monazite-type lanthanum vanadate, structure from r2SCAN relaxation
functional: evGW0
calculated electronic band gap: 6.01 eV
measured: band gap 3.4 eV (monoclinic monazite, powder, 300 K, diffuse reflectance)

copper-titanium-nickel-nitrogen glass (63 at.% Cu, 14 at.% Ti, 7 at.% Ni and 16 at.% N)
functional: r2SCAN
remark: a learned potential made the glass
mean coordination by solid-angle shells: 10.640
mean bond length by solid-angle shells: 2.542 Å

VCrCoIr (space group Pmmm)
functional: r2SCAN
Co quadrupolar asymmetry parameter η_Q: 0.01

CoPd₂ (space group C2/m)
functional: r2SCAN + spin-orbit coupling
orbital moment μ_L of Co for spins parallel to [0.71 0 1]: 0.083 μB
orbital moment μ_L of Co for spins parallel to [−0.46 0 1]: 0.078 μB

Al5P3S3 (space group Pmm2)
functional: r2SCAN
remark: signs depend on the cell's orientation
Pockels tensor component r51: -1.09 pm/V
Pockels tensor component r23: 1.09 pm/V
Pockels tensor component r42: 0.99 pm/V
Pockels tensor component r13: -0.79 pm/V
Pockels tensor component r33: -0.27 pm/V

C₁₀H₈Au₂Br₆N₂ (space group C2/c)
functional: r2SCAN+rVV10
N quadrupolar asymmetry parameter η_Q: 0.90

Ba2Sr13 (space group P-1)
functional: r2SCAN
total density of states (TDOS) at E_F: 0.23 per eV per atom
Sommerfeld constant without mass enhancement: 8.1 mJ/(mol K²)

Cs₆Cl₅ (space group C2/m)
functional: r2SCAN+rVV10 shifted to the HSE06 gap
589 nm refractive index along an indicatrix axis inclined at 29° to a: 1.11
refractive index n along [010] at λ = 589 nm: 1.19
refractive index at 589 nm at 49° to the c axis: 1.26

K₂Na₂IrO₄ (space group P2₁/c)
functional: r2SCAN
EFG V_zz (Ir): 53.0 ×10²¹ V/m²
Ir quadrupolar asymmetry parameter η_Q: 0.07
magnitude of the Ir quadrupole coupling constant: 1045 MHz
highest-frequency Ir NQR line: 523 MHz

La2AuAs (space group Cmcm)
functional: r2SCAN+rVV10
EFG V_zz (Au): -29.4 ×10²¹ V/m²
Au quadrupolar asymmetry parameter η_Q: 0.70
magnitude of the Au quadrupole coupling constant: 389 MHz
highest-frequency Au NQR line: 210 MHz

B8 barium oxide, Baᵢ, in the growth environment that most promotes this defect
functional: r2SCAN with HSE06 band edges
remark: further charges may be stable
formation energy for E_F in the middle of the band gap: 2.42 eV

rhombohedral germanium telluride
functional: AM05, Reuss's bound, as under hydrostatic pressure
bulk elastic modulus: 37 GPa
measured: bulk modulus 49.9 GPa